Computed values

Crystal & Space group & Case & Functional & Remark & Result & experiment \\
\hline
ZrTi4N5 & I4/m & neutral vacant nitrogen site (next to 5 Ti and 1 Zr), calculated in a cell of 30 atoms & LDA & - & density of states within about 0.4 eV of the Fermi level 0.432 states/eV per atom & - \\
lithium nitride hydride(001) slab & I41/a & film thickness 9.8 Å & LDA & - & ionization energy 2.63 eV & - \\
rock salt sodium iodide & - & - & r2SCAN & - & volume 33.8 Å³/atom & volume = 33.90 Å³/atom (diffraction) \\
t-zirconium(IV) oxide(100) slab & - & film thickness 9.1 Å & r2SCAN & - & electron affinity 1.98 eV & ZrO2 (phase not stated): electron affinity = 2.5 eV \\
Rh3Cu2Pd & P-62m & - & PBE & - & density 10.87 g/cm³; mean distance to the nearest neighbour 2.670 Å; lattice constant a 4.644 Å; lattice constant c 4.435 Å; mean distance from Cu to its 12 nearest neighbours 2.689 Å; mean distance from Pd to its 12 nearest neighbours 2.701 Å & - \\
HfSnS4 & C2/m & 2D sheet, 1L & rSCAN & - & electron affinity 6.30 eV & - \\
NaLaOSe(11-20) slab & R3m & film thickness 16.0 Å & PBE+D3 & doubtful: it includes the strain energy of another functional's geometry & surface energy 0.74 J/m2 & - \\
In3Ga3As2P4 & Cm & - & PBE & - & calculated band gap 0.43 eV & - \\
BiSbS3 & - & 2D sheet & PBE+D3(BJ) & doubtful: it includes the strain energy of another functional's geometry & energy of mixing from Sb2S3 and Bi2S3 as such sheets 7.530 meV/atom & - \\
Cd5ZnSe6 & R3 & - & PBE & - & lattice constant a 7.491 Å; lattice constant c 21.20 Å & - \\
PtCuAl4 & R-3m & - & PET-MAD-S 1.6 (machine-learned potential) & - & volume 16.7 Å³/atom & - \\
Na6MnCl8 & Fm-3m & - & r2SCAN & - & largest spin moment on one atom 4.442 μB & - \\
InAlSb2 & P3m1 & - & HSE06@PBE & - & calculated widest gap near the Fermi level 1.022 eV; calculated gap between filled and empty levels 1.022 eV & - \\
V2Mn(0001) slab & P-3m1 & film thickness 13.0 Å & PBE & doubtful & density of states within about 0.2 eV of the Fermi level 0.972 states/eV per atom & - \\
MoWS3Se & P3m1 & neutral W-on-Mo antisite (next to 6 S), 36-atom cell, from the pure elements & PBE+D3(BJ) & - & formation energy 0.16 eV & - \\
In6Se5S & - & 2D sheet & LDA & doubtful & ionization energy 6.21 eV & - \\
GaAlAsBi & R3m & - & PET-OMat-S (machine-learned potential) & - & lowest optical phonon at the zone centre (negative if imaginary) 42.50 cm⁻¹ & - \\
S & P3221 & P substituting for S, 1 in 27 & LDA & - & calculated widest gap near the Fermi level 0.997 eV; calculated gap between filled and empty levels 0.524 eV & undoped S (Fddd): band gap = 2.65 eV (direct) \\
TiNbRu4Al2 & R-3m & - & r2SCAN & doubtful & density of states within about 0.4 eV of the Fermi level 0.457 states/eV per atom & - \\
Zr3TaC4 & R-3m & neutral hydrogen interstitial defect, calculated in a cell of 32 atoms & PBEsol & - & largest shift of a host atom 0.098 Å & - \\
Al2PAs & R3m & (11-20) surface, 17.7 Å film & HSE06 & - & calculated smallest direct gap 2.128 eV & - \\
Ga3Al2N5 & Cm & substitutional oxygen on the nitrogen site (site 4 of 5), 10% O doping & PBEsol & - & lattice constant a 10.49 Å; lattice constant b 3.156 Å; lattice constant c 7.758 Å; mean distance from the doped site to its 4 nearest neighbours 2.002 Å; change in volume per atom 1.406 % & - \\
TiTaVSi6 & P2 & - & PBEsol & - & volume 13.6 Å³/atom & - \\
monoclinic HfO2 & P21/c & (010) surface, 10.4 Å film & HSE06@PBE & - & calculated smallest direct gap 3.316 eV & bulk HfO2 (monoclinic, P21/c): smallest direct gap = 5.61 eV (powder, 300 K, diffuse reflectance) \\
SnSSe & Pm & 2D sheet, 2-layer & HSE06@PBE & - & ionization energy 6.53 eV & - \\
2H-stannic sulfide & P-3m1 & 2D sheet, 2-layer & HSE06@PBE & - & calculated band gap 2.38 eV & SnS2 (P-3m1): band gap = 2.27 eV (monolayer) \\
SnMgO2(010) slab & P21/m & film thickness 7.0 Å & HSE06@PBE & - & calculated smallest direct gap 2.740 eV & - \\
Nb2CN & R-3m & - & AM05 & - & density of states within about 0.4 eV of the Fermi level 0.324 states/eV per atom & - \\
HfZrTi2O8 & I-4m2 & - & MACE-MPA-0+D3(BJ) (machine-learned potential) & - & volume 12.4 Å³/atom & - \\
WMoTe4 & Pmma & - & rev-vdW-DF2 & - & lowest optical phonon at the zone centre (negative if imaginary) 23.80 cm⁻¹ & - \\
In5GaP6 & P3m1 & - & PET-OMat-S (machine-learned potential) & - & bulk modulus 60 GPa & - \\
BaCd2P2(11-20) slab & P-3m1 & film thickness 8.9 Å & r2SCAN & - & mean distance to the nearest neighbour 2.724 Å; distance between the film's outermost nuclei 6.709 Å; shortest distance between two atoms 2.581 Å & - \\